When CdZn3S4 (P3m1) (-1.5% biaxial strain in the (0001) plane) is calculated with PET-OMat-S+D3(BJ) (machine-learned potential), the V/N is 20.4 Å^3/atom.
We ran PBEsol on Ge2SnSiO8 (Immm) (-2.4% biaxial strain in the (010) plane) and found that its V/N is 9.4 Å^3/atom.
We ran LDA on 2H-gallium phosphide and found that its V/N is 19.5 Å^3/atom. Measurements on GaP (F-43m) find a volume of 20.24 Å³/atom (diffraction).
We ran PET-OMat-S (machine-learned potential) on scandium bismuth iron oxide (ScBi2FeO6) (R3, No. 146) (-0.75% [0001] uniaxial strain) (remark: not the ground state) and found that its V/N is 13.4 Å^3/atom.
We ran PBE on CSi3 (C2, No. 5) and found that its V/N is 15.1 Å^3/atom.
When lithium lanthanum antimonide (LiLaSb2) (P4/nmm, No. 129) (-2.25% (001) biaxial strain) is calculated with PET-MAD-S 1.6 (machine-learned potential), the V/N is 26.2 Å^3/atom.
When MnZnAsF (P3m1) (at 6 GPa) is calculated with LDA, the V/N is 17.0 Å^3/atom.
When vanadium niobium oxide (VNbO4) (P-421m, No. 113) (alternating spin-up and spin-down (100) planes) is calculated with PBEsol, the V/N is 10.8 Å^3/atom.
When magnesium tin oxide (MgSn5O6) (P4mm, No. 99) (+1.5% (001) biaxial strain) is calculated with rev-vdW-DF2, the V/N is 18.2 Å^3/atom.
When the Hf-Ni-Al compound HfNiAl2 (I4/mmm, No. 139) (at 4.5 GPa) is calculated with MACE-MPA-0 (machine-learned potential), the V/N is 14.8 Å^3/atom.
When lanthanum cobalt antimonide (LaCoSb) (P63/mmc, No. 194) is calculated with PBE, the V/N is 23.9 Å^3/atom.
When titanium orthosilicate (TiSiO4) (P21/c, No. 14) is calculated with PET-OMat-S (machine-learned potential), the V/N is 9.3 Å^3/atom.